Calculated properties

At the optB88-vdW level, 2H-Te2W shows a B0 of 56 GPa. According to DFT-PBEsol, CaCuH3 (Pm-3m) has a B0 of 83 GPa. At the MACE-MPA-0+D3(BJ) (machine-learned potential) level, GeO8SiSn2 (Cmmm, orthorhombic) shows a B0 of 218 GPa. At the DFT-PBE level, ordered InAs0.5Sb0.5 (P-4m2, tetragonal) shows a B0 of 43 GPa. According to SevenNet-l3i5 (machine-learned potential), CdHg3Zn2Se6 (P3m1) has a B0 of 46 GPa. According to SevenNet-l3i5 (machine-learned potential), CHf2N2Zr2 (R3m, rhombohedral) has a B0 of 205 GPa. According to SevenNet-l3i5 (machine-learned potential), Ga6InP2Sb5 (R3m, rhombohedral) has a B0 of 43 GPa. According to DFT-PBEsol, ordered LuAs0.75P0.25 (Pm-3m, cubic) has a B0 of 90 GPa. At the DFT-PBE level, rock salt PbTe (Fm-3m, cubic) shows a B0 of 38 GPa. Experiment gives it a bulk modulus of 45.6 GPa (rock salt, 0 K, ultrasonic wave velocity in single crystal). According to WC, InB3P4 (P-43m) has a B0 of 126 GPa. At the MACE-MPA-0 (machine-learned potential) level, HfO9Pb3Ti2 (P-3m1, trigonal) shows a B0 of 128 GPa. At the PET-OMAD-S (machine-learned potential) level, Br8CdNa6 (Fm-3m, cubic) shows a B0 of 17 GPa. At the DFT-PBE level, ordered In0.4Ga0.6P (C2, monoclinic) shows a B0 of 69 GPa. At the MACE-MPA-0+D3(BJ) (machine-learned potential) level, CdMg3O6Zn2 (P3m1, trigonal) shows a B0 of 119 GPa. According to CHGNet 0.3.0 (machine-learned potential), BaCCoO2 (P4/mmm, tetragonal) has a B0 of 124 GPa. At the SevenNet-l3i5+D3(BJ) (machine-learned potential) level, ordered Cd0.2Zn0.8Te (R3m, rhombohedral) shows a B0 of 48 GPa. At the PET-OMAD-S (machine-learned potential) level, ordered Hf0.5Ti0.5N (R3m, rhombohedral) shows a B0 of 195 GPa. At the PET-OMAD-S (machine-learned potential) level, AuCuSn2 (P-3m1, trigonal) shows a B0 of 85 GPa. According to PET-OMat-S (machine-learned potential), Al2NbTi (P4/mmm, tetragonal) has a B0 of 124 GPa. According to MACE-MPA-0+D3(BJ) (machine-learned potential), Al4TeSeS2 (P3m1) (on the lattice of Ga4TeSeS2) has a B0 of 31 GPa. At the PET-OMat-S (machine-learned potential) level, NbOTe (Pmn21) shows a B0 of 92 GPa. At the MACE-MPA-0 (machine-learned potential) level, Bi2FeO6Sc (R3, rhombohedral) shows a B0 of 107 GPa. At the PET-OMat-S (machine-learned potential) level, Nb4MoCN4 (R3m) shows a B0 of 235 GPa. At the SevenNet-0 (machine-learned potential) level, In6GaP7 (R3m) shows a B0 of 58 GPa. According to PET-OMAD-S (machine-learned potential), In2Ga3N2As3 (Imm2) has a B0 of 86 GPa. At the DFT-PBE level, NbP (I41md, tetragonal) shows a B0 of 188 GPa. Measurements on NbP (I41md) find a bulk modulus of 207 GPa (synchrotron XRD in a diamond anvil cell). According to MACE-MPA-0 (machine-learned potential), Ga2NAs (P3m1) (on the lattice of Ga2NP) has a B0 of 100 GPa. According to PET-OMAD-S (machine-learned potential), Ta2MoRu3Si3 (Amm2) has a B0 of 246 GPa. According to PET-OMAD-S (machine-learned potential), NaSb2Se4Tl (C2/m, monoclinic) has a B0 of 38 GPa. At the PET-OMAD-S (machine-learned potential) level, sulvanite-type Cu3S4Ta (on the lattice of Cu3TaSe4) shows a B0 of 28 GPa. At the DFT (LDA) level, Cl4HfI4Zr (P2, monoclinic) shows a B0 of 22 GPa. According to DFT (LDA), HgPb2Se3 (P-3m1, trigonal) (remark: doubtful: the cell is unstable against strain in DFT) has a B0 of 64 GPa.